First-principles data

## K₂PtS₂ (space group Immm), ε_biax = +2% in the (010) plane
r2SCAN results
atomic volume: 25 Å³ per atom
measured: unstrained K2PtS2 (Immm): volume 23.82 Å³/atom (diffraction)

## SrPbAlNbO₆ (space group F4̄3m)
G0W0+BSE results
lowest direct exciton binding energy: 0.587 eV
refractive index n at 589 nm with electron-hole interaction: 2.483

## AsF₃ (space group Pna2₁)
HSE06+D3(BJ) results
lowest optical phonon frequency at Γ (imaginary shown as negative): 12.77 1/cm

## In₂GaAl₃P₆ (space group P4̄m2)
PET-OMAD-S+D3(BJ) (machine-learned potential) results
polycrystalline shear modulus in the Voigt-Reuss-Hill approximation: 36.39 GPa
aggregate Young's modulus Y (VRH): 94.96 GPa
elastic tensor component C11: 139.5 GPa
elastic tensor component C12: 38.91 GPa
elastic tensor component C13: 64.83 GPa
elastic tensor component C33: 113.2 GPa

## BaNi₂Cd (space group R3̄m)
PBEsol results
theoretical VBM–CBM gap: 0.0 eV

## BaPt₄Cd (space group F4̄3m)
LDA results
atomic volume: 19 Å³ per atom

## HfTa2Mo (space group P4/mmm)
PBEsol results
elastic tensor component C13: 134.4 GPa
elastic tensor component C33: 236.8 GPa
elastic tensor component C44: 25.44 GPa
direction-averaged Drude plasma frequency: 6.378 eV
Drude ħω_p (ab-plane component): 6.857 eV
intraband plasma energy for polarisation parallel to the c axis: 5.291 eV

## ordered Ta₁.₅Nb₀.₅HfC₃ (space group P3m1), same cell size and shape as Ta₃NbTi₂C₆
HISS results
theoretical VBM–CBM gap: 0.0 eV

## MgScCu₂Ag₂ (space group Imm2)
r2SCAN results
density ρ: 6.823 g/cm^3
average nearest-neighbor distance: 2.700 Å
lattice parameter along the a axis: 5.087 Å
lattice parameter b: 5.413 Å
c-axis length: 7.284 Å
avg. distance from Cu to its 6 NNs: 2.582 Å

## rock salt MgTe
r2SCANh results
theoretical smallest valence-to-conduction band gap at the same k-point: 3.331 eV
measured: MgTe (F-43m): band gap 3.6 eV

## Pt2CuAl (space group P4/mmm)
r2SCAN+SOC results
electronic DOS in a window of about ±0.4 eV centered on the Fermi energy: 0.214 states/eV per atom

## AsPO₂F₆ (space group P1̄)
rVV10 results
atomic volume: 13 Å³ per atom

## Al3PAs2 (space group Cmc21)
AK13 results
remark: doubtful
effective mass of electrons: 0.39 m_e

## AlGaTe3 (space group Cc)
r2SCAN results
ΔE_f: -0.5 eV atom⁻¹

## NbMoCN (space group R3m)
r2SCAN results
electronic DOS in a window of about ±0.2 eV centered on the Fermi energy: 0.373 states/eV per atom
average Fermi velocity: 5.372 10⁵ m/s

## Ti₅In (space group P6̄2m), (0001) biaxial strain, ε_∥ = +1%, ε_⊥ = 0
LDA results
electronic DOS in a window of about ±0.2 eV centered on the Fermi energy: 1.016 states/eV per atom